We ran r²SCAN on VTa3Si4 (space group Pmm2) and found that its density of states within about 0.4 eV of the Fermi level is 0.387 states/eV per atom. When the (11-20) face of AgBiAsI (space group R3m) (8.3 Å film) is calculated with PBE+D3(BJ) (remark: doubtful: the cells may differ in a second way, such as a distortion that only some of them made, so their differences needn't come from the stated change), the ionization potential is 5.01 eV. When a sheet of Sb2Se2S is calculated with r²SCAN (remark: doubtful: it includes the strain energy of another functional's geometry), the energy of mixing from Sb2S3 and Sb2Se3 as such sheets is -0.179 meV/atom. We ran rev-vdW-DF2 on Sb4SSe3Te2 (space group Cm) and found that its volume is 28.4 Å³ per atom. We ran DFT-LDA on TiWCo4 (space group P-6m2) and found that its density of states within about 0.4 eV of the Fermi level is 1.506 states/eV per atom, its spin polarisation near the Fermi level is -4.54 % and its largest spin moment on one atom is 0.765 μB. When Mg4I3Br5 (space group Cm) is calculated with PBE+D3(BJ), the volume is 29.3 Å³ per atom. We ran GGA-PBE on LiCoAs (space group P4/nmm) and found that its volume is 14.3 Å³ per atom. We ran GGA-PBE on a nanosheet of In8I5Cl3 and found that its mean distance to the nearest neighbour is 3.071 Å, its height between the outermost atoms is 3.574 Å, its lattice constant a is 13.60 Å, its lattice constant b is 13.65 Å, its mean distance from I to its 5 nearest neighbours is 3.403 Å and its mean distance from Cl to its 5 nearest neighbours is 3.273 Å. When the (101) face of SrCo2As2 (space group I4/mmm) (11.1 Å film) is calculated with GGA-PBEsol, the surface energy is 1.08 J/m². We ran PBE+D3(BJ) on the (11-20) face of CaFCl (space group P6_3/mmc) (7.8 Å film) and found that its ionization potential is 7.06 eV. When ZrMn2 Laves phase is calculated with PET-OMat-S (machine-learned potential), the volume is 14.4 Å³ per atom. We ran GGA-PBEsol on the (10-10) face of AlInO3 (space group P6_3/mmc) (11.3 Å film) and found that its ionization potential is 5.63 eV. When BiSb5Te9 (space group Cm) is calculated with PBE+D3(BJ) (remark: doubtful: the gap is so narrow that the bands may be inverted), the hole mass (harmonic mean over directions) is 0.084 m_e. When the (110) face of rocksalt HfN (space group Fm-3m) (9.5 Å film) is calculated with WC, the density of states within about 0.2 eV of the Fermi level is 0.416 states/eV per atom. We ran r²SCAN on the (10-10) surface of In3AsSb2 (space group P-3m1) (10.6 Å film) and found that its calculated band gap is 0.00 eV. We ran r²SCAN on the (111) face of Co (space group Fm-3m) (10.0 Å film) (remark: doubtful) and found that its density of states within about 0.2 eV of the Fermi level is 2.250 states/eV per atom. When the (110) face of Al2Ru (space group Fm-3m) (12.2 Å film) is calculated with DFT-LDA, the calculated band gap is 0.00 eV. As measured, bulk Al2Ru (Fddd) has a band gap of 0.3 eV (polycrystal, 95% dense, Arrhenius fit of resistivity above 500 K). We ran GGA-PBEsol on a (110)-cut slab of GaN (about 11 Å thick, with In for the outermost Ga) and found that its ionization potential is 4.75 eV. When a neutral H interstitial in MgZn5O6 (space group Cm) (24-atom cell, from the pure elements) is calculated with PW91 (remark: doubtful: it includes the strain energy of another functional's geometry), the formation energy is 1.42 eV. When a neutral Au-site vacancy (VAu) in AuBiTe4 (space group P2/m) (24-atom cell) is calculated with GGA-PBEsol, the mean outward shift of the defect site's first shell of neighbours is -0.322 Å and the largest shift of a host atom is 0.341 Å. We ran SCAN on a nanosheet of In2GaSe2S (remark: doubtful) and found that its electron affinity is 4.36 eV. When N substituting for C (NC) (site 2 of 3) in ZrTa4C5 (space group R-3m) (1 in 20) is calculated with r²SCAN, the lattice constant a is 3.185 Å, the lattice constant c is 38.99 Å, the mean distance from the doped site to its 6 nearest neighbours is 2.295 Å and the change in volume per atom is -0.276 %. We ran PBEsol+D3 on Cd3ZnTe4 (space group P-43m) and found that its calculated band gap is 0.88 eV. When Mo substituting for Nb (MoNb) in NbWS3Se (space group P3m1) (1 in 4) is calculated with PBE+D3(BJ) (remark: doubtful), the density of states within about 0.4 eV of the Fermi level is 0.325 states/eV per atom. When a nanosheet of GeS is calculated with PBE0@PBE, the calculated band gap is 3.19 eV. When cristobalite SiO2 (space group P4_12_12) is calculated with DFT-LDA, the lattice constant a is 4.951 Å. In experiments on it, a = 4.973, c = 6.927 Å (low cristobalite, from used silica brick, X-ray diffraction). When FeCo2Ni4 (space group R-3m) is calculated with MACE-MPA-0 (machine-learned potential), the shear modulus (Hill average) is 92.36 GPa, the Young's modulus (Hill average) is 239.6 GPa, the elastic constant C11 is 344.7 GPa, the elastic constant C12 is 134.1 GPa, the elastic constant C13 is 110.8 GPa and the elastic constant C33 is 371.6 GPa. We ran HSE06@PBE on a nanosheet of Ge4Te3Se and found that its calculated band gap is 1.28 eV. When a sheet of BAs (space group P63/mmc) (2 layers) is calculated with rev-vdW-DF2, the calculated band gap is 0.28 eV. Experiment gives bulk BAs (cubic, F-43m) a band gap of 1.81 eV. When GeSiO4 (space group C2) is calculated with GGA-PBEsol, the mean distance from Si to its 4 nearest neighbours is 1.621 Å. When Zr2SSe2Te (space group P3m1) is calculated with DFT-LDA, the density of states within about 0.4 eV of the Fermi level is 0.499 states/eV per atom. We ran DFT-LDA on C substituting for N (CN) (site 2 of 4) in Ge3N4 (space group P31c) (1 in 16) and found that its calculated widest gap near the Fermi level is 0.986 eV and its calculated gap between filled and empty levels is 0.000 eV.